Compound & Symmetry & System & Method & Remark & Result & experiment \\
\hline
trigonal CdMg$_{2}$P$_{2}$ & P3m1 & - & PBEsol on HSE06 bands with spin–orbit coupling & - & electron mobility (directional average, 300 K) 216.7 cm²/Vs; electron mobility (⊥ c, 300 K) 213.3 cm²/Vs; c-axis component of the electron mobility tensor at 300 K 223.4 cm²/Vs; μ$_{h}$ (300 K, directional average) 95.33 cm²/Vs; in-plane (ab) hole mobility at 300 K 39.57 cm²/Vs; c-axis hole mobility at 300 K 206.9 cm²/Vs & - \\
MgZn5S4Se2 & P3m1 & - & r2SCAN & - & a-axis length 3.898 Å; unit-cell parameter c 19.24 Å; density 4.180 g/cm³; mean nearest-neighbor separation 2.369 Å & - \\
cubic NiZn$_{3}$Ru$_{4}$P$_{4}$ & P-43m & - & HSEsol & - & volume per atom 13.5 Å³ per atom & - \\
rhombohedral copper (Cu) & R-3m & - & PBEsol & - & ab-plane ρ × λ 6.668 10⁻¹⁶ Ω m²; ρλ product along [001] 7.076 10⁻¹⁶ Ω m²; ΔE vs. FCC 3.65 meV per atom & - \\
cubic InCuLaSr & F-43m & - & PET-MAD-S 1.6 (machine-learned potential) & without LO-TO splitting & ω$_{max}$(Γ) 131 cm-1 & - \\
monoclinic Zn$_{2}$CdSSe$_{2}$ & Cm & +3% uniaxial strain along [100] & r²SCAN+D3(BJ)-ATM & - & direction-averaged optical dielectric constant 6.200; directionally averaged long-wavelength refractive index 2.490 & - \\
Nb2CuCS2 & P3m1 & - & TM & - & formation energy per atom -0.81 eV per atom & - \\
monoclinic Ta$_{3}$LiO$_{8}$ & Cm & - & r2SCAN & - & density 7.042 g/cm³; mean nearest-neighbor separation 1.889 Å; a-axis length 12.96 Å; b-axis lattice constant 3.847 Å; unit-cell parameter c 6.729 Å; angle β between the conventional lattice vectors a and c 107.7 deg & - \\
monoclinic strontium monoaluminate (SrAl$_{2}$O$_{4}$) & C2 & - & rigid-ion Morse (force field) & - & volume per atom 13.3 Å³ per atom & SrAl2O4 (P21): volume = 13.71 Å³/atom (diffraction) \\
rhombohedral Mg$_{4}$BeS$_{4}$Te & R3m & - & evGW0@r²SCAN & - & calculated VBM–CBM gap 2.83 eV & - \\
monoclinic Li$_{3}$AsSe$_{3}$S & Cm & - & rev-vdW-DF2 & - & orientationally averaged effective hole mass (harmonic average) 1.014 m0 & - \\
cubic NbAlPb$_{2}$O$_{6}$ & Fm-3m & - & WC & - & formation energy per atom -2.21 eV per atom & - \\
trigonal Sn$_{2}$CdSe$_{2}$Te & P3m1 & +3% biaxial strain in the (0001) plane, other dimensions held & r2SCAN & - & calculated VBM–CBM gap 0.31 eV & - \\
tetragonal vanadium(V) oxide arsenate (VAsO$_{5}$) & P4/nmm & - & BEEF-vdW & - & orientationally averaged effective hole mass (harmonic average) 2.140 m0 & - \\
monoclinic Al$_{2}$Cu$_{3}$Ag$_{2}$ & C2/m & -3% uniaxial strain along [001] & optB88-vdW & - & mean density of states in a window of roughly ±0.2 eV centred on E$_{F}$ 0.263 states/eV per atom & - \\
Ca3SrNb2O9 & P-3m1 & - & HSE06 & - & average electron effective mass 0.68 m0 & - \\
orthorhombic TaZrCo$_{4}$Si$_{4}$ & Cmmm & - & SCAN & - & formation energy per atom -0.62 eV per atom & - \\
W3Nb & Pm-3n & - & MS-B86bl & doubtful & mean density of states in a window of roughly ±0.2 eV centred on E$_{F}$ 0.661 states/eV per atom & - \\
tetragonal GaLi$_{2}$LuS$_{4}$ & I-4 & - & DD-RSH-CAM+SOC & - & calculated min. direct gap 5.314 eV & - \\
L12 Cu3Al & Pm-3m & - & LDA & - & mean density of states in a window of roughly ±0.2 eV centred on E$_{F}$ 0.288 states/eV per atom; ⟨v$_{F}$⟩ 10.75 10⁵ m/s; structural energy difference relative to the Fm-3m form -15.19 meV per atom & - \\
MgLaScCd & F-43m & +1% uniaxial strain along [100] & r²SCAN+D3(BJ) & - & volume per atom 26.2 Å³ per atom & - \\
monoclinic Sc$_{4}$AsSb$_{2}$Bi & P2/m & - & PET-OMAD-S (machine-learned potential) & without LO-TO splitting & ω$_{max}$(Γ) 258 cm-1 & - \\
corundum-type In2O3 & R-3c & - & HSE06 & - & formation energy per atom -1.61 eV per atom & formation enthalpy = -925.92 kJ/mol (α, 298 K) \\
Pb4SnS3Se2 & Imm2 & -1% biaxial strain in the (100) plane & HSE12s+SOC & - & volume per atom 27.0 Å³ per atom & - \\